{"formula": "LuH", "sg": "P-3m1", "xc": "GGA-PBEsol", "square-wire resistivity ρ (w = 8 nm, T = 300 K) [μΩ cm]": 29.9}
{"formula": "SrCd7P", "sg": "I4mm", "xc": "r²SCAN", "volume per atom [A^3/atom]": 23}
{"formula": "ZrNb2Os", "sg": "P42/mmc", "case": "wavelength: 633, thickness: 10", "xc": "r²SCAN", "C*_ab": 2, "α_sol (flat surface) [%]": 33, "daylight transmittance at a film thickness of 10 nm [%]": 11, "photon-energy span of the hyperbolic band [eV]": 0.00, "polarised reflectance contrast ΔR at 633 nm [points]": 7, "volume-normalized absorption cross-section of a small spherical particle in water, averaged over λ = 400–700 nm [μm² per μm³]": 9.1}
{"formula": "SbPo", "sg": "Fm-3m", "xc": "PBEsol with the coupling to phonons", "electronic specific heat coefficient γ [mJ/(mol K²)]": 4.66}
{"formula": "Ruddlesden–Popper Cs2PbI2Cl2", "xc": "HSE", "calculated minimum direct band gap [eV]": 3.10, "observed": "optical gap = 3.01 eV (diffuse reflectance)"}
{"formula": "Heusler Ir2MnAl", "sg": "Fm-3m", "xc": "r²SCAN", "formation energy per atom [eV/atom]": -0.8}
{"formula": "Hf3GeO8", "sg": "I-42m", "xc": "r2SCAN+rVV10", "calculated E_gap [eV]": 5.2}
{"formula": "BaHgS2", "sg": "Pmc21", "xc": "r2SCAN+rVV10", "frequency of the lowest-lying optic mode at the zone centre [cm-1]": 22, "ω_max(Γ) with LO–TO splitting [cm-1]": 363}
{"formula": "TlPo2", "sg": "I4/mmm", "xc": "r2SCAN+rVV10", "formation energy per atom [eV/atom]": -0.1}
{"formula": "Na2Pd3AgIn2", "sg": "P-4m2", "xc": "r²SCAN", "incompressibility [GPa]": 82}
{"formula": "Ta3O7F", "sg": "Cmmm", "xc": "r2SCAN+rVV10", "calculated E_gap [eV]": 1.9}
{"formula": "alpha-TiO", "sg": "C2/m", "xc": "r2SCAN+rVV10", "remark": "the magnetic order is undecided", "net magnetic moment μ [Bohr magnetons per atom]": 0.0}
{"formula": "BiNbO4", "sg": "C2/c", "xc": "DD-r2SCANH with spin-orbit coupling", "smallest vertical gap relative to the band gap E_g, both from DD-r2SCANH [eV]": 0.07}
{"formula": "behierite (TaBO4)", "xc": "r²SCAN", "mass density [g/cm³]": 8.00, "decomposition energy (negative if stable) [meV per atom]": -68, "atomization energy per atom [eV/atom]": 7.18, "observed": "density = 7.86 g/cm³ (behierite)"}
{"formula": "BiSiB3O8", "sg": "P21/c", "xc": "LDA", "net magnetic moment μ [Bohr magnetons per atom]": 0.0}
{"formula": "YAlC", "sg": "Cmcm", "xc": "r²SCAN", "volume per atom [A^3/atom]": 16}
{"formula": "Lu2(CN2)3", "sg": "R32", "xc": "r²SCAN", "calculated E_gap [eV]": 4.0}
{"formula": "RbAu", "sg": "Pnma", "xc": "r²SCAN", "net magnetic moment μ [Bohr magnetons per atom]": 0.0}
{"formula": "K2SeBr2Cl4", "sg": "I4/m", "xc": "r2SCAN+rVV10", "net magnetic moment μ [Bohr magnetons per atom]": 0.0}
{"formula": "L-SbOF", "xc": "r2SCAN+D4", "volume per atom [A^3/atom]": 18, "observed": "volume = 16.62 Å³/atom (diffraction)"}
{"formula": "CaGa2SiO6", "sg": "P21", "xc": "r²SCAN", "separation ΔE between the top valence band and the next lower band at the hole band edge [eV]": 0.03, "minimum energy separation to the next conduction band for states near the CBM [eV]": 1.76, "minimum VB1–VB2 splitting over states near the VBM [eV]": 0.00, "energy of the lowest opposite-spin conduction state above the conduction band minimum [eV]": 0.00, "abs(E_v↑ − E_v↓) [eV]": 0.00}
{"formula": "LiWO2N", "sg": "Cc", "xc": "HSE", "calculated minimum direct band gap [eV]": 3.08}
{"formula": "defect chalcopyrite CdGa2S4", "xc": "r²SCAN", "electron band mass [m_e]": 0.25, "observed": "electron mass = 0.19 m_e (single crystal, in the basal plane, 10 K, analysis of measured exciton spectra)"}
{"formula": "Li2Pt2H3", "sg": "Pmmm", "xc": "r²SCAN", "formation energy per atom [eV/atom]": -0.5}
{"formula": "InSb3Te2", "sg": "P-3m1", "xc": "r2SCAN+rVV10", "volume-normalized absorption cross-section of a small spherical particle in water, averaged over λ = 700–1350 nm [μm² per μm³]": 1.9, "volume-normalized absorption cross-section of a small spherical particle in water, averaged over λ = 400–700 nm [μm² per μm³]": 6.3}
{"formula": "ThTe", "sg": "Pm-3m", "xc": "r2SCAN, for the best-conducting or the mean polarisation", "lowest plasmon excitation energy (polarization-averaged or polarized along the best-conducting direction) [eV]": 15.67}
{"formula": "sodalite-type Ca4Al6O13", "xc": "r²SCAN", "mass density [g/cm³]": 2.59, "atomization energy per atom [eV/atom]": 6.19, "observed": "density = 2.5 g/cm³ (sodalite type, single crystal, directly measured density)"}
{"formula": "CsTaO3", "sg": "R3m", "xc": "r2SCAN+rVV10", "volume per atom [A^3/atom]": 14}
{"formula": "arsenopyrite-type RuSbTe", "xc": "optB86b-vdW", "volume per atom [A^3/atom]": 22}
{"formula": "NaLaO(OH)2", "sg": "P-1", "xc": "HSE06, of the electrons alone, at long wavelengths", "Δn": 0.098, "refraction index": 1.727}
{"formula": "SrAg2O2", "sg": "I41/amd", "xc": "r²SCAN", "volume per atom [A^3/atom]": 17}
{"formula": "AlB2-type ScB2", "xc": "r²SCAN", "volume per atom [A^3/atom]": 10, "observed": "volume = 10.08 Å³/atom (diffraction)"}